First-principles data

At the HSE06 level, trigonal ScAl3Ga2N6 [P3m1, no. 156] shows a calculated smallest direct gap of 4.336 eV.
At the r2SCAN0 level, trigonal ZrSiC2 [P3m1, no. 156] shows a calculated band gap of 2.30 eV.
At the HSE06 level, BeGaAlTe4 [I-4] (+1.6% biaxial strain in the (001) plane) shows a strain normal to the (001) plane of -1.317 %.
At the HSE06 level, tetragonal Mn3Pb [P4mm, no. 99] shows an elastic constant C33 of 106.2 GPa, an elastic constant C44 of 35.79 GPa, a highest zone-centre vibration of the computed cell of 179.2 cm⁻¹, a largest spin moment on one atom of 4.506 μB, a Poisson's ratio (Hill average) of 0.239 and a longitudinal speed of sound in a polycrystal of 3.654 km/s.
According to HSE06, monoclinic ordered Cd0.4Zn0.6O [Cm, no. 8] (+2.4% [100] uniaxial strain, lateral dimensions fixed) has a lowest optical phonon at the zone centre (negative if imaginary) of 66.80 cm⁻¹.
At the ωB97X level, orthorhombic LaLuO3 shows a calculated smallest direct gap of 11.41 eV. Experimentally, it has an optical gap of 5.6 eV (perovskite).
According to HSE06, CuSnO2 [P63/mmc] has a largest spin moment on one atom of 0.823 μB.
At the revTPSS level, tetragonal Pd2AuZn3 [P4/mmm, no. 123] (biaxially strained by +1% in the (001) plane) shows a calculated band gap of 0.00 eV.
According to r2SCAN+rVV10, monoclinic Mo3S5Se [Cm, no. 8] (remark: without LO-TO splitting) has a highest zone-center phonon of 455 cm-1.
According to RS-DDH+SOC, monoclinic SnPt2S6 [C2/m, no. 12] has a calculated smallest direct gap of 2.152 eV.
According to mBEEF, cubic Ca2Sn has a volume of 36.6 Å³/atom.
According to r2SCAN, AuIn2 [I4/mcm] has a volume of 22.2 Å³/atom. As measured, AuIn2 (Fm-3m) has a volume of 22.91 Å³/atom (diffraction).
At the HSE06 level, orthorhombic YZn3Co2 [Cmmm, no. 65] (remark: doubtful: the run may have ended in a false, metastable or unconverged electronic or spin state) shows a lowest optical phonon at the zone centre (negative if imaginary) of -387.2 cm⁻¹.
At the MACE-MPA-0 (machine-learned potential) level, orthorhombic AuCuS [Cmcm, no. 63] shows a lowest optical phonon at the zone centre (negative if imaginary) of 48.21 cm⁻¹.
According to PET-MAD-S 1.6 (machine-learned potential), CaSc2O4 [Fd-3m] has a shear modulus (Hill average) of 53.88 GPa, a Young's modulus (Hill average) of 142.9 GPa, an elastic constant C11 of 177.9 GPa, an elastic constant C12 of 117.0 GPa, an elastic constant C44 of 78.86 GPa and a Poisson's ratio (Hill average) of 0.327.
According to SevenNet-0 (machine-learned potential), orthorhombic Sr2TaNO3 [Cmcm, no. 63] has a volume of 15.2 Å³/atom.